## YSc$_{2}$Pd$_{3}$ (P4/mmm)
GGA-PBEsol results
bulk modulus: 114 GPa

## BaSnZnSb2 (Cmc21), at 2 GPa
r²SCAN results
density of states within about 0.2 eV of the Fermi level: 0.103 states/eV per atom

## Ag$_{2}$Au (I4/mmm), (001)-plane biaxial strain: +3%
LDA results
volume: 16.4 Å³/atom

## MgTe (F$\bar{4}$3m), +1% [001] uniaxial strain
GW (G₀W₀@r²SCAN) results
calculated band gap: 3.99 eV
measured: unstrained MgTe (F-43m): band gap 3.67 eV (2 K)

## PbZn$_{3}$Se$_{2}$Te$_{2}$ (Cm)
HISS results
mean electron mass: 0.22 m_e

## Pb4S6SeTe (R3m)
LDA results
calculated band gap: 0.00 eV

## In$_{3}$B$_{4}$P$_{4}$As$_{3}$ (R3m)
GGA-PBEsol results
volume: 17.1 Å³/atom

## ZrAuGaSn (P-1)
LDA (VWN) results
density of states within about 0.4 eV of the Fermi level: 0.445 states/eV per atom